Calculated properties

With r²SCAN, we obtain for a Bi$_{\mathrm{Se}}$ center (site 3 of 5) in Hf$_2$Sn$_2$S$_3$Se$_5$ (No. 156) (1 in every 15 substituted) (remark: doubtful: it includes the strain energy of another functional's geometry) a substitution energy of 3.22 eV.
With GGA-PBEsol, we obtain for SnSiO4 (C2221) an ε$_∞$ (isotropic average) of 2.819 and a long-wavelength refractive index n$_∞$ averaged over polarisation directions of 1.679.
With vdW-DF2, we obtain for a neutral B$_{\mathrm{i}}$ center in Sr$_2$Pd$_2$Zn$_3$ (No. 12) (28-atom host supercell, chemical potentials taken from the elemental phases) (remark: doubtful: it includes the strain energy of another functional's geometry) a formation energy of 2.18 eV.
With r²SCAN, we obtain for an Ir$_{\mathrm{Cd}}$ center in chalcopyrite CdSiAs$_2$ (No. 122) (1 in every 10 substituted) an a-axis length of 5.902 Å, a unit-cell parameter c of 10.86 Å, a ⟨d$_{NN}$⟩ (dopant site, 4-fold coordination) of 2.404 Å and a ΔV$_{atom}$/V$_{atom}$ of -1.300 %.
Calculations on Nb$_2$Rh$_5$Pt$_5$ (No. 12) with GGA-PBEsol yield a Debye temperature from elastic constants of 400.6 K.
With LDA, we obtain for a neutral Va$_{\mathrm{Br}}$ center in RbMnVBr$_6$ (No. 149) (supercell size: 27 atoms) a DOS within ~0.4 eV of E$_F$ of 0.465 states/eV per atom, a spin polarization near the Fermi level of 99.93 %, a total magnetization of the cell of 22 μ_B and a largest local spin magnetic moment μ$_{spin}$ of 4.564 μ_B.
Calculations on a Bi$_{\mathrm{S}}$ center (site 1 of 4) in 8H-ZnS (No. 186) (1 in every 32 substituted) with HSE yield a computed E$_{LUMO}$ − E$_{HOMO}$ of 0.000 eV.
With r²SCAN, we obtain for a NbWB(100) slab (No. 63) (6.5 Å thick layer) a DOS within ~0.2 eV of E$_F$ of 0.639 states/eV per atom.
Calculations on a Ge$_{\mathrm{Ga}}$ center in MoMnFeGa (No. 216) (1 in every 8 substituted) with GGA-PBEsol yield a DOS within ~0.4 eV of E$_F$ of 0.569 states/eV per atom.
Calculations on a Mo$_{\mathrm{Hf}}$ center in HfTi$_5$C$_3$ (No. 12) (1 in every 4 substituted) with OFR2 (remark: doubtful: it includes the strain energy of another functional's geometry) yield a substitution energy of 0.21 eV.
Calculations on a neutral O$_{\mathrm{i}}$ center in Hf$_3$Ta$_2$NbC$_6$ (No. 2) (supercell size: 24 atoms) with HISS yield a DOS within ~0.4 eV of E$_F$ of 0.194 states/eV per atom.
With GGA-PBEsol, we obtain for a neutral W$_{\mathrm{Nb}}$ center in TaNb$_2$W$_4$Mo (No. 47) (supercell size: 32 atoms) a DOS within ~0.4 eV of E$_F$ of 0.496 states/eV per atom.
With GGA-PBEsol, we obtain for the (110) surface of Ta2MnRu (P4/mmm) (4.3 Å film) a specific surface energy of 2.66 J/m^2.
With PET-OMat-S (machine-learned potential), we obtain for a VIrCuGa(110) slab (No. 216) (6.3 Å thick layer) a specific surface energy of 1.58 J/m^2.
With r²SCAN, we obtain for a neutral v$_{\mathrm{Pt}}$ center (8-fold site) in Hf$_5$Pt$_3$ (No. 140) (supercell size: 32 atoms) an average outward displacement of the defect's nearest neighbors of 0.005 Å and a maximum host-atom displacement Δr$_{max}$ of 0.115 Å.
With HSE, we obtain for the (11-20) surface of Cs5CuSb2 (R-3m) (12.7 Å film) a computed minimum direct energy gap of 0.753 eV.
With PBEsol+D3(BJ), we obtain for CeAgGe (P63mc) a magnetic moment of 0.32 μB per atom.
Calculations on a neutral Rh$_{\mathrm{Ca}}$ center in Ca$_2$Rh$_6$B (No. 225) (36-atom host supercell, chemical potentials taken from the elemental phases) with PET-OMAD-S (machine-learned potential) yield a formation energy of 1.36 eV.
Calculations on a Hg$_{\mathrm{Ga}}$ center in ScPtGa (No. 157) (1 in every 9 substituted) with OFR2 (remark: doubtful: it includes the strain energy of another functional's geometry) yield a substitution energy of 0.98 eV.
With optB88-vdW, we obtain for a neutral B$_{\mathrm{i}}$ center in PdZrMoSe$_6$ (No. 8) (27-atom host supercell, chemical potentials taken from the elemental phases) (remark: doubtful: it includes the strain energy of another functional's geometry) a formation energy of 1.64 eV.
With GGA-PBEsol, we obtain for a neutral v$_{\mathrm{Sr}}$ center (site 2 of 2) in ordered Ba$_{0.25}$Sr$_{0.75}$S (No. 123) (32-atom host supercell, chemical potentials taken from the elemental phases) a formation energy of 7.39 eV.
Calculations on V$_2$O$_5$ (No. 2) with PET-OMAD-S (machine-learned potential) yield a volume per atom of 12.8 Å³/atom. Experimentally, V2O5 (Pmmn) has a volume of 12.91 Å³/atom (diffraction).
With LDA, we obtain for TeSeO$_4$ (No. 26) a computed E$_g$ of 3.21 eV.
With LDA, we obtain for Pd$_2$Ag$_5$ (No. 12) a DOS within ~0.4 eV of E$_F$ of 0.295 states/eV per atom.
With r2SCAN+rVV10, we obtain for a 2D slab of Mo$_3$S$_2$SeTe$_3$ (No. 8) (layer count 1) a ⟨d$_{NN}$⟩ of 2.521 Å, a vertical height h between the lowest and highest atoms of 3.873 Å, an a-axis length of 3.371 Å and a b-axis lattice constant of 17.40 Å.
Calculations on a RhCu$_4$Zn$_5$(110) slab (No. 123) (8.3 Å thick layer) with rev-vdW-DF2 yield a work function of 4.90 eV.
Calculations on MgCd3Zn2Te3Se3 (Cm) with MACE-MPA-0 (machine-learned potential) yield a transverse sound velocity v$_t$ of the polycrystalline aggregate of 1.782 km/s and a Debye temperature from elastic constants of 189.9 K.
With r²SCAN, we obtain for Ti$_3$Pt$_2$Zn (No. 51) a DOS within ~0.4 eV of E$_F$ of 0.635 states/eV per atom, a spin polarization near the Fermi level of 11.99 % and a largest local spin magnetic moment μ$_{spin}$ of 0.668 μ_B.
With mTASK, we obtain for a sheet of WMoSTe3 (P21/m) (1 layer) (remark: doubtful) an electron affinity χ of 3.67 eV.
With GGA-PBEsol, we obtain for a Te$_{\mathrm{Br}}$ center in Pb$_2$As$_3$O$_6$Br (No. 11) (1 in every 4 substituted) a total magnetization of the cell of 1 μ_B and a largest local spin magnetic moment μ$_{spin}$ of 0.499 μ_B.
With vdW-DF3-opt2, we obtain for a neutral Ga$_{\mathrm{Hf}}$ center (site 1 of 2) in Hf$_2$GaN (No. 160) (supercell size: 28 atoms) a DOS within ~0.4 eV of E$_F$ of 0.353 states/eV per atom.
Calculations on the (10-10) surface of Ta3Nb3Pt2 (R32) (10.5 Å film) with HSE03 yield a DOS within ~0.2 eV of E$_F$ of 0.818 states/eV per atom.